How well do first-principles methods describe scheelite-type PbWO4 (I41/a)?

### Volume
| source | value | notes |
|---|---|---|
| DFT (LDA) | 14.15 Å³/atom | calculated |
| DFT-PBEsol | 14.82 Å³/atom | calculated |
| SevenNet-l3i5 (machine-learned potential) | 15.78 Å³/atom | calculated |
| revTPSS | 15.09 Å³/atom | calculated |
| DFT-PBE | 15.68 Å³/atom | calculated |
| PET-MAD (a learned potential that was trained on r2SCAN), at its own relaxed structure and not DFT's | 14.97 Å³/atom | calculated |
| DFT-HSE06 | 15.27 Å³/atom | calculated |
| DFT-r2SCAN | 15.06 Å³/atom | calculated |
| BEEF-vdW | 15.98 Å³/atom | calculated |
| r2SCANh | 14.99 Å³/atom | calculated |
| SevenNet-0 (machine-learned potential) | 15.75 Å³/atom | calculated |
| PBE0 | 15.25 Å³/atom | calculated |
| rev-vdW-DF2 | 15.19 Å³/atom | calculated |
| r2SCAN0 | 14.9 Å³/atom | calculated |
| measured | 14.89 Å³/atom | diffraction |
| measured | 14.81 Å³/atom | 290 K, diffraction |
| measured | 15.28 Å³/atom | diffraction |

### Highest zone-center phonon (calculated without LO-TO splitting)
| source | value | notes |
|---|---|---|
| DFT-r2SCAN | 918 cm⁻¹ | calculated |
| r2SCANh | 936 cm⁻¹ | calculated |
| PET-OMat-S (machine-learned potential) | 851.5 cm⁻¹ | calculated |
| PET-OMAD-S (machine-learned potential) | 887.4 cm⁻¹ | calculated |
| DFT-PBEsol | 895.2 cm⁻¹ | calculated |
| DFT-HSE06 | 943 cm⁻¹ | calculated |
| measured | 906 cm⁻¹ | scheelite, 300 K, Raman scattering |
| measured | 905 cm⁻¹ | scheelite, single crystal, Raman, Ag mode |

### Thermal expansion at 300 K
| source | value | notes |
|---|---|---|
| PET-OMAD-S (machine-learned potential) | 15.28 10⁻⁶/K | calculated |
| DFT-PBEsol | 14.25 10⁻⁶/K | calculated |
| measured | 19.73 10⁻⁶/K | scheelite, along c, 303 K, X-ray powder diffraction |
| measured | 8.13 10⁻⁶/K | scheelite, in the basal plane, 303 K, X-ray powder diffraction |
| measured | 12.7 10⁻⁶/K | PbWO4-I, scheelite type, in the basal plane, 300 to 450 K |
| measured | 24 10⁻⁶/K | single crystal, along c, 293 to 1073 K |

### Formation energy
| source | value | notes |
|---|---|---|
| B3LYP | -2.105 eV/atom | calculated |
| SCAN | -2.037 eV/atom | calculated |
| r2SCAN, corrected for spin-orbit coupling | -2.014 eV/atom | calculated |
| BEEF-vdW | -2.003 eV/atom | calculated |
| vdW-DF3-opt2 | -2.074 eV/atom | calculated |
| revTPSS | -1.846 eV/atom | calculated |
| r2SCAN0 | -2 eV/atom | calculated |
| DFT (LDA) | -2.218 eV/atom | calculated |
| PBE0 | -1.901 eV/atom | calculated |
| DFT-PBEsol | -1.945 eV/atom | calculated |
| RPA, on the r2SCAN structure | -2 eV/atom | calculated |
| DFT-PBE | -1.942 eV/atom | calculated |
| r2SCAN+D4 | -2.119 eV/atom | calculated |
| DFT-HSE06 | -1.887 eV/atom | calculated |
| measured | -1121 kJ/mol, or -1.937 eV/atom | formation enthalpy, 298 K, Kubaschewski's thermochemical tables |

### Electronic dielectric constant
| source | value | notes |
|---|---|---|
| DFT (LDA) | 5.28 | calculated |
| DFT-PBE | 4.73 | calculated |
| DFT-HSE06 | 4.25 | calculated |
| PBE0 | 4.24 | calculated |
| r2SCANh | 4.39 | calculated |
| r2SCAN0 | 4.19 | calculated |
| B3LYP | 4.16 | calculated |
| revPBE | 4.55 | calculated |
| DFT-r2SCAN | 4.57 | calculated |
| BLYP | 4.55 | calculated |
| DFT-PBEsol | 5.117 | calculated |
| r2SCAN, on the r2SCAN+D4 structure | 4.57 | calculated |
| r2SCAN with independent particles and HSE06's gap, on the r2SCAN structure | 4.69 | calculated |
| r2SCAN shifted to the HSE06 gap | 4.69 | calculated |
| measured | 4.3 | single crystal, in the basal plane, 293 K, infrared reflectivity oscillator fit |

### Bulk modulus
| source | value | notes |
|---|---|---|
| r2SCAN+U | 76 GPa | calculated |
| PET-OMAD-S (machine-learned potential) | 70.15 GPa | calculated |
| vdW-DF2 | 65.6 GPa | calculated |
| LAK | 77.6 GPa | calculated |
| DFT-r2SCAN | 76 GPa | calculated |
| DFT (LDA) | 83.5 GPa | calculated |
| PBE+U | 65.5 GPa | calculated |
| DFT-PBE | 65.3 GPa | calculated |
| PBE0 | 71 GPa | calculated |
| BLYP | 60.4 GPa | calculated |
| DFT-HSE06 | 70.1 GPa | calculated |
| r2SCAN0 | 78.2 GPa | calculated |
| DFT-PBEsol | 74.6 GPa | calculated |
| revTPSS | 70.8 GPa | calculated |
| measured | 64 GPa | scheelite type, 298 K, K' fixed at 4 |
| measured | 67 GPa | - |